Computed values

| Crystal | Symmetry | Case | Functional | Result | experiment |
|---|---|---|---|---|---|
| Zn₂CdS₃ | P3m1 | - | DFT (PBEsol) | harmonic average of the effective mass of holes over crystal directions 0.383 m_e | - |
| SnNaP | P6₃mc | - | GW (G0W0 from PBE) | calculated bandgap 1.09 eV | band gap 0.95 eV (powder, diffuse reflectance) |
| anatase titanium dioxide | I4₁/amd | -1% isotropic strain within the (001) plane | DFT (PBEsol) | εzz (z normal to the (001) plane) 1.612 % | - |
| fluorite-type niobium dihydride | Fm-3m | ε_[001] = +2.4%, uniaxial | PET-OMat-S (machine-learned potential) | frequency of the lowest Γ-point optical mode (negative values denote imaginary frequencies) 1060 cm^-1 | - |
| Mo₂AsP | P-6m2 | - | PET-MAD-S 1.6 (machine-learned potential) | frequency of the lowest Γ-point optical mode (negative values denote imaginary frequencies) 184.7 cm^-1 | - |
| alpha-quartz silica | - | +1% isotropic strain within the (0001) plane | HSE06@PBE | calculated bandgap 7.62 eV | unstrained SiO2 (quartz, P3121): band gap 9.0 eV (approximate) |
| AlCuHf₂ | I4/mmm | with the lattice vectors of Ti₂CuAl | DFT (PBE) | calculated bandgap 0.00 eV | - |
| Be₂CaP₂ | P-3m1 | - | DFT (r2SCAN) | mean atomic volume 16.1 Å³ per atom | - |